DFT results

| compound | symmetry | case | functional | remark | result | lab value |
|---|---|---|---|---|---|---|
| orthorhombic GdCo<sub>2</sub>IrPt<sub>2</sub> | Imma | - | MACE-MPA-0 (machine-learned potential) | - | arithmetic mean of the Voigt and Reuss shear moduli 67.52 GPa; polycrystalline Young's modulus (Hill) 179.6 GPa; Γ-point frequency of the computational cell's topmost phonon branch 227.0 cm⁻¹; mixing enthalpy with respect to P6/mmm GdIr<sub>3</sub>Pt<sub>2</sub> and P6/mmm GdCo<sub>3</sub>Pt<sub>2</sub> -3.115 meV atom⁻¹; ν<sub>H</sub> 0.330; v<sub>L</sub> (polycrystal) 4.318 km/s | - |
| rhombohedral zirconium nitride | R3m | - | r2SCAN | - | DOS near E<sub>F</sub> (about ±0.2 eV) 0.103 states/eV per atom; intraband plasma frequency ω<sub>p</sub> (isotropic average) 1.574 eV; basal-plane Drude plasma energy ħω_p 1.668 eV; ħω_p,c 1.367 eV; (ρλ)_avg over directions 69.37 10⁻¹⁶ Ω m²; product of resistivity and electron mean free path in the ab plane 58.93 10⁻¹⁶ Ω m² | ZrN (Fm-3m): plasma energy 7.35 eV (film, 295 K, Drude-Lorentz fit to published optical spectra), plasma energy 7.66 eV (film, 295 K, Drude-Lorentz fit to published optical spectra) |
| trigonal Mo<sub>2</sub>RhS<sub>2</sub>Se<sub>4</sub> | P3m1 | - | r2SCAN+rVV10 | - | density 6.075 g cm⁻³; mean distance to the closest neighbouring atom 2.472 Å; cell length a 3.307 Å; lattice parameter c 19.47 Å; average of the 6 shortest interatomic distances from the Rh site 2.384 Å | - |
| tetragonal Nb<sub>5</sub>Cu | P4/mmm | - | PBEsol | - | lowest optical phonon frequency at Γ (imaginary shown as negative) 84.03 cm⁻¹; phonon contribution to the basal-plane electrical resistivity at 300 K 20.49 uOhm cm; c-axis electron-phonon resistivity at 300 K 34.92 uOhm cm; electron-phonon coupling parameter 0.832; electron mean free path (EMFP) at 300 K 3.519 nm | - |
| Mg2NbPd3 | P4/mmm | - | HSE06 | - | bulk elastic modulus 128 GPa | - |
| monoclinic K<sub>4</sub>H<sub>2</sub>ClBr | P2/m | -1.5% biaxial strain in the (001) plane | PET-OMat-S (machine-learned potential) | - | strain energy 1.047 meV atom⁻¹; ⟨σ<sub>∥</sub>⟩ (tension positive) -0.386 GPa | - |
| monoclinic LiBiS | P2<sub>1</sub>/m | - | optB88-vdW | - | E<sub>f</sub> -0.84 eV/atom | - |
| tetragonal Ti<sub>2</sub>AuAg<sub>3</sub> | P4mm | - | PBEsol | - | volume 16.4 Å3/atom | - |
| tetragonal Zr<sub>2</sub>TiCu | P4/mmm | - | SCAN | doubtful: it includes the strain energy of another functional's geometry | E<sub>f</sub> -0.10 eV/atom | - |
| TiMoPtNi | Pmmm | on the lattice of VMoPtNi | r2SCAN | - | DOS near E<sub>F</sub> (about ±0.2 eV) 0.647 states/eV per atom; average Fermi velocity 4.276 10⁵ m/s; maximum site-projected spin moment 0.067 μB; intraband plasma frequency ω<sub>p</sub> (isotropic average) 5.500 eV; (ρλ)_avg over directions 9.169 10⁻¹⁶ Ω m² | - |
| hexagonal hafnium lead carbide | P6<sub>3</sub>/mmc | +1.5% biaxial strain in the (0001) plane, other dimensions held | PBEsol | - | lowest optical phonon frequency at Γ (imaginary shown as negative) 43.43 cm⁻¹ | - |
| monoclinic Ta<sub>3</sub>Nb<sub>3</sub>As<sub>3</sub>Sb<sub>2</sub>P | C2 | at 4 GPa | r2SCAN | - | cell length a 4.962 Å; lattice parameter b 11.76 Å; lattice parameter c 7.804 Å; density 10.14 g cm⁻³; mean distance to the closest neighbouring atom 2.594 Å; distance from niobium to the closest atom in its first coordination shell 2.579 Å | - |